DFT (PBE) run on TiZrC2 [R-3m] finished: volume = 12 Å³/atom
r2SCAN meta-GGA run on ZrNbTa2Si2 [#38], pressure: 6 GPa finished: volume = 17 Å³/atom
DFT (PBE) run on HfTiZr2S8 [#12] finished: volume = 23 Å³/atom
PET-OMat-S (machine-learned potential) run on Ca2Hg2CS [#174] finished: volume = 21 Å³/atom
optB88-vdW run on TaPtS4 [#10], pressure: 1 GPa finished: volume = 20 Å³/atom
PBE+D3(BJ) run on WMoS4 [#51], pressure: 2 GPa finished: volume = 17 Å³/atom
DFT (PBEsol) run on ReMoO6 [#123], +2.4% isotropic strain within the (001) plane finished: volume = 14 Å³/atom
DFT (PBEsol) run on M'-YTaO4 [P2/c], +1% uniaxial strain along [001] finished: volume = 12 Å³/atom; vs experiment: unstrained YTaO4 (P2/c): volume = 12.25 Å³/atom (diffraction)
DFT (PBEsol) run on HgZn4S3Se2 [Cm], +2% biaxial strain in the (0001) plane finished: volume = 22 Å³/atom
r2SCAN meta-GGA run on ZrSnGe4Si2O16 [Cm], -0.8% uniaxial strain along [001] finished: volume = 10 Å³/atom
DFT (PBEsol) run on Ni3AgIn2 [#107] finished: volume = 15 Å³/atom
SevenNet-l3i5 (machine-learned potential) run on Pb2HfTiO6 [#225] finished: volume = 13 Å³/atom
PET-OMat-S (machine-learned potential) run on Ta2VC3 [#139] finished: volume = 11 Å³/atom
EAM (force field) run on FePdNi6 [#123] finished: volume = 12 Å³/atom
rigid-ion Morse (force field) run on GeSiO4 [#69], pressure: 6 GPa finished: volume = 19 Å³/atom
PET-MAD-S 1.6 (machine-learned potential) run on BaAl2HfO6 [#123], pressure: 10 GPa finished: volume = 10 Å³/atom